Calculated properties

AM05 gives KNbO3 (Amm2) (at 5 GPa) a volume of 12.5 Å³ per atom. When KNbO3 (Amm2) at ambient pressure is measured, the volume is 12.94 Å³/atom (diffraction).
r²SCAN gives Sn4Co3 (R-3m) a bulk modulus of 117 GPa.
HSE06 gives Ba3As2O8 (R-3m) (remark: doubtful: two programs disagree under PBEsol) a hole mass (harmonic mean over directions) of 2.347 m_e.
PBEsol gives CoNi2Cu3Sn6 (P3m1) a density of states within about 0.4 eV of the Fermi level of 0.490 states/eV per atom.
PET-OMat-S (machine-learned potential) gives CuPd2Pt3 (P-3m1) (at 9 GPa) a volume of 14.3 Å³ per atom.
SevenNet-l3i5 (machine-learned potential) predicts that Ga2Ca6O (Fm-3m) has a lowest optical phonon at the zone centre (negative if imaginary) of -97.69 cm⁻¹.
GLLB-SC predicts that CsCu2P (I41/amd) (at 1 GPa) (remark: doubtful) has a hole mass (harmonic mean over directions) of 0.899 m_e.
r²SCAN predicts that RbKNaSb (P-6m2) has a hole mass (harmonic mean over directions) of 0.790 m_e.
PBEsol gives Au4Mo (C2/m) (+2% biaxial strain in the (010) plane) a calculated band gap of 0.00 eV.
GAM predicts that UNi5 (F-43m) (+2% biaxial strain in the (001) plane) (remark: without LO-TO splitting) has a top optical phonon of 367 cm⁻¹.
r²SCAN gives AcLi2NaP2 (P-3m1) a mean electron mass of 0.48 electron masses.
PBEsol gives ordered Sn0.25Ge0.75S (R-3m) a density of 4.798 g/cm³, a mean distance to the nearest neighbour of 2.701 Å, a lattice constant a of 3.835 Å, a lattice constant c of 37.89 Å and a mean distance from the S site to its 6 nearest neighbours of 2.721 Å.
r²SCAN predicts that Cu2PdCo2 (C2/m) (spins up-up-down) has a largest spin moment on one atom of 1.902 μB and an energy relative to the parallel start of 152.4 meV per Co atom.
r²SCAN predicts that Ti2CSn MAX phase (P63/mmc) has a density of 6.301 g/cm³, a mean distance to the nearest neighbour of 2.344 Å, a lattice constant a of 3.169 Å, a lattice constant c of 13.72 Å and a mean distance from the Sn site to its 12 nearest neighbours of 3.061 Å. When it is measured, the density is 6.36 g/cm³ and a = 3.164, c = 13.69 Å (211 MAX phase, hexagonal, powder, 300 K, synchrotron XRD).
N12 predicts that SrBaPBr (R3m) has a volume of 33.6 Å³ per atom.
r²SCAN gives Co7Cr3 (C2/m) (remark: doubtful: a missing or small moment may come from starting with too little spin, or none) a volume of 10.3 Å³ per atom.
HSE06 gives AgZr2Hf (P4/mmm) (+2% biaxial strain in the (110) plane) a calculated band gap of 0.00 eV.
rev-vdW-DF2 predicts that Pt2YGe2 (P4/nmm) (at 12 GPa) has a density of states within about 0.2 eV of the Fermi level of 0.412 states/eV per atom.
PBEsol+DMFT predicts that FeNi3S4 (P-43m) (+2% biaxial strain in the (001) plane) has a largest lasting moment of a d shell in the paramagnet of 0.661 μB, a largest instantaneous moment of a d shell of 1.906 μB and a mass enhancement of the quasiparticles of 1.589.
r²SCAN gives CaN6 (P21/m) (remark: doubtful: the cell is unstable against strain in DFT) a bulk modulus of 40 GPa. As measured, CaN6 (Fddd) has a bulk modulus of 31 GPa.
r²SCAN+SOC gives Ti2MoSiGe5 (C2) a calculated band gap of 0.00 eV.
vdW-DF3-opt1 gives carbon dioxide (P42/mnm) (at 2 GPa) a lowest optical phonon at the zone centre (negative if imaginary) of 132.0 cm⁻¹.
PBEsol predicts that IrMoTiSi3 (Amm2) has an energy of formation of -0.44 eV per atom.
LDA gives Ge2Bi2S2Te3 (R3m) a mean electron mass of 0.21 electron masses.